{"compound": "Mn₂CoAl", "space_group": "No. 99", "method": "HSE06", "remark": "doubtful: it relaxed to a cell whose proportions differ from the given one's by over 8%", "volume [Å³/atom]": 15.1}
{"compound": "B2 CoGa", "space_group": "Pm-3m", "method": "r2SCAN+SOC", "volume [Å³/atom]": 11.5, "lab value": "volume 11.98 Å³/atom (diffraction)"}
{"compound": "ScAgO₂", "space_group": "No. 194", "system": "pressure: 4 GPa", "method": "PBEsol", "softest optical mode frequency at q = 0 (negative if unstable) [cm⁻¹]": 33.16, "average κL at 300 K [W/(m·K)]": 21.95, "in-plane (⊥ c) lattice thermal conductivity at 300 K [W/(m·K)]": 18.71, "κL,c(300 K) [W/(m·K)]": 28.44, "mean κ_lat of the monoisotopic crystal at T = 300 K [W/(m·K)]": 22.03}
{"compound": "BaSe3", "space_group": "P-421m", "system": "+3.6% uniaxial strain along [100]", "method": "r2SCAN", "total energy per atom referenced to zero strain [meV atom⁻¹]": 3.807, "applied uniaxial stress (σ > 0 for tension) [GPa]": 1.142}
{"compound": "GaAlNAs", "space_group": "No. 156", "method": "SevenNet-l3i5 (machine-learned potential)", "formation energy [eV atom⁻¹]": -0.36}
{"compound": "AgZr₂Au₃", "space_group": "No. 123", "method": "r2SCAN", "electronic DOS in a window of about ±0.2 eV centered on the Fermi energy [states/eV per atom]": 0.855, "direction-averaged Drude plasma frequency [eV]": 5.161, "Drude ħω_p (ab-plane component) [eV]": 5.374, "(ρλ)_avg over directions [10⁻¹⁶ Ω m²]": 9.901, "basal-plane ρλ [10⁻¹⁶ Ω m²]": 8.621, "product of resistivity and electron mean free path along the c direction [10⁻¹⁶ Ω m²]": 14.08}
{"compound": "NaCl-type MgSe", "system": "[001] axis strained uniaxially by +2.4%", "method": "PBEsol", "volume [Å³/atom]": 20.5}
{"compound": "SbTe", "space_group": "No. 139", "method": "HSE06", "formation energy [eV atom⁻¹]": 0.05}
{"compound": "TiVN", "space_group": "P4/nmm", "method": "HISS", "remark": "without LO-TO splitting", "highest-frequency Γ mode without LO–TO splitting [cm⁻¹]": 646}
{"compound": "NaAlSnPbO₆", "space_group": "No. 146", "method": "r2SCAN", "highest phonon frequency at q = 0 for the cell used in the calculation [cm⁻¹]": 687.2, "mixing energy relative to NaAlPb₂O₆ and NaAlSn₂O₆ in the R3 structure [meV atom⁻¹]": -7.295}
{"compound": "TaTiGe", "space_group": "No. 69", "method": "HSE06", "calculated E_gap [eV]": 0.00}
{"compound": "Sc₃BiAs₄O₁₆", "space_group": "No. 3", "method": "HSE06", "mh* (harmonic average over directions) [m0]": 1.216, "mixing energy relative to BiAsO₄ and ScAsO₄ in the Pbcn structure [meV atom⁻¹]": 17.37}
{"compound": "KZn2AlS4", "space_group": "I-42m", "method": "PBEsol", "calculated direct band gap [eV]": 1.778}
{"compound": "Pd₂AgZn", "space_group": "No. 123", "method": "HSE03", "electronic DOS in a window of about ±0.2 eV centered on the Fermi energy [states/eV per atom]": 0.205, "average electron speed at the Fermi level [10⁵ m/s]": 10.41, "Voigt–Reuss–Hill shear modulus [GPa]": 44.04, "VRH Young's modulus [GPa]": 118.6, "elastic stiffness coefficient c11 [GPa]": 173.4, "elastic stiffness coefficient c12 [GPa]": 93.27}
{"compound": "Au₂AgNiIn₂", "space_group": "No. 5", "system": "biaxially strained by +3% in the (010) plane, cell otherwise fixed", "method": "PBEsol", "remark": "without LO-TO splitting", "highest-frequency Γ mode without LO–TO splitting [cm⁻¹]": 198}
{"compound": "VAg", "space_group": "P4/nmm", "system": "on the lattice of TiAg", "method": "HISS", "net spin moment [μB/atom]": 0.70}
{"compound": "ScBiO3", "space_group": "Cc", "system": "-1.5% biaxial strain in the (001) plane", "method": "PBEsol", "softest optical mode frequency at q = 0 (negative if unstable) [cm⁻¹]": 12.10}
{"compound": "Ca₂CoNi₂", "space_group": "No. 12", "method": "PET-OMat-S (machine-learned potential)", "remark": "not the ground state", "Debye temperature from elastic constants [K]": 329.1}
{"compound": "hexagonal BaBr₂", "system": "[1-100] axis strained uniaxially by -1.5%", "method": "r2SCAN", "softest optical mode frequency at q = 0 (negative if unstable) [cm⁻¹]": 37.40, "mean high-frequency relative permittivity": 3.462, "direction-averaged n(0)": 1.861, "lab value": "unstrained BaBr2 (Pnma): refractive index 1.75 (single value)"}
{"compound": "HfTi3Cu2", "space_group": "P4mm", "method": "r2SCAN+SOC", "formation energy [eV atom⁻¹]": -0.12}
{"compound": "W2Mo3N5", "space_group": "P-6m2", "method": "PBEsol", "volume [Å³/atom]": 10.0}
{"compound": "MnCo₃Ga₂", "space_group": "No. 10", "method": "PBEsol", "net spin moment [μB/atom]": 0.72}
{"compound": "Mo3Ir", "space_group": "Pm-3n", "system": "at 5 GPa", "method": "HSEsol", "softest optical mode frequency at q = 0 (negative if unstable) [cm⁻¹]": 86.37}
{"compound": "MgCdHg2Te4", "space_group": "P3m1", "method": "r2SCAN", "crystallographic density Dx [g cm⁻³]": 6.208, "nearest-neighbor distance averaged over all atoms [Å]": 2.829, "unit cell dimension a [Å]": 4.627, "c [Å]": 15.12, "mean distance between the tellurium site and the 4 closest atoms [Å]": 2.834}
{"compound": "RbNaCdSe₂", "space_group": "No. 119", "system": "at the lattice parameters of RbNaCdS₂", "method": "LDA", "calculated direct band gap [eV]": 0.975}
{"compound": "Tl₄IrO₄", "space_group": "No. 12", "method": "MACE-MPA-0 (machine-learned potential)", "remark": "doubtful: it relaxed to a cell whose proportions differ from the given one's by over 8%", "formation energy [eV atom⁻¹]": -0.73}
{"compound": "VP", "space_group": "No. 62", "method": "r2SCAN", "calculated E_gap [eV]": 0.00}
{"compound": "MnFe₂Si", "space_group": "No. 225", "system": "[001] axis strained uniaxially by -0.75%", "method": "MS0", "electronic DOS in a window of about ±0.2 eV centered on the Fermi energy [states/eV per atom]": 0.376, "average electron speed at the Fermi level [10⁵ m/s]": 2.137, "spin polarization P close to the Fermi level [%]": 99.98, "largest on-site spin moment [μ_B]": 2.594, "total energy per atom referenced to zero strain [meV atom⁻¹]": -24.39, "applied uniaxial stress (σ > 0 for tension) [GPa]": 4.963}
{"compound": "EuAgTeF", "space_group": "No. 129", "system": "at the lattice parameters of EuAgSeF", "method": "r2SCAN", "net spin moment [μB/atom]": 1.75}
{"compound": "Na₂CuAsS₄", "space_group": "No. 121", "method": "PBEsol", "volume [Å³/atom]": 22.4}
{"compound": "ScPt₂Ni", "space_group": "No. 123", "method": "LDA", "remark": "without LO-TO splitting", "highest-frequency Γ mode without LO–TO splitting [cm⁻¹]": 275}
{"compound": "Hf₂TiTe₆", "space_group": "No. 164", "method": "r2SCAN+D3(BJ)", "unit cell dimension a [Å]": 3.909, "c [Å]": 20.03, "crystallographic density Dx [g cm⁻³]": 7.332, "nearest-neighbor distance averaged over all atoms [Å]": 2.842, "shortest center-to-vertex distance in the Te coordination polyhedron [Å]": 2.789, "d_max from Te to its first coordination shell [Å]": 2.869}